{"formula": "Co₄Ni", "sg": "Immm", "xc": "HSE", "remark": "doubtful: the cell isn't fully relaxed", "average volume per atom [Å^3/atom]": 11.6}
{"formula": "PdMg₅", "sg": "P-62m", "xc": "LDA", "average volume per atom [Å^3/atom]": 18.5}
{"formula": "WRu₂Ni", "sg": "P4/mmm", "xc": "GGA-PBEsol", "average volume per atom [Å^3/atom]": 13.1}
{"formula": "TaPtAl", "sg": "F-43m", "xc": "SevenNet-0 (machine-learned potential)", "average volume per atom [Å^3/atom]": 18.6}
{"formula": "Mg4LaZn", "sg": "P4/mmm", "xc": "MACE-MPA-0 (machine-learned potential)", "average volume per atom [Å^3/atom]": 24.2}
{"formula": "Ta₂Ru₃Al", "sg": "P4/mmm", "xc": "MS2", "average volume per atom [Å^3/atom]": 14.7}
{"formula": "ScRuSi", "sg": "P-62m", "xc": "GGA-PBEsol", "average volume per atom [Å^3/atom]": 15.0}
{"formula": "Ca₈Pd₃Au", "sg": "P422", "xc": "HSE", "average volume per atom [Å^3/atom]": 28.8}
{"formula": "CaHfZrIr2", "sg": "I-4m2", "xc": "HSE12s", "average volume per atom [Å^3/atom]": 22.1}
{"formula": "CsZn₄BiAs₂", "sg": "P4/mmm", "case": "at 0.5 GPa", "xc": "HSE", "average volume per atom [Å^3/atom]": 25.5}
{"formula": "TaNO", "sg": "I41md", "case": "-0.75% biaxial strain in the (001) plane", "xc": "PET-OMAD-S (machine-learned potential)", "average volume per atom [Å^3/atom]": 12.9, "measured": "unstrained TaNO (P21/c): volume 10.76 Å³/atom (diffraction)"}
{"formula": "TiPdAl", "sg": "P63/mmc", "case": "+2% biaxial strain in the (0001) plane", "xc": "r2SCAN+SOC", "average volume per atom [Å^3/atom]": 15.5}
{"formula": "NbAs", "sg": "I4₁md", "case": "+1.2% biaxial strain in the (100) plane", "xc": "SOGGA11", "average volume per atom [Å^3/atom]": 18.0, "measured": "unstrained NbAs (I41md): volume 17.39 Å³/atom (diffraction)"}
{"formula": "MnZnTe2", "sg": "P-4m2", "xc": "r2SCAN+rVV10", "average volume per atom [Å^3/atom]": 28.0}
{"formula": "BaTaO₃", "sg": "Pm-3m", "xc": "vdW-DF-cx", "average volume per atom [Å^3/atom]": 13.7}
{"formula": "LiCd₂GaTe₄", "sg": "I-42m", "case": "at 6 GPa", "xc": "r²SCAN", "average volume per atom [Å^3/atom]": 28.7}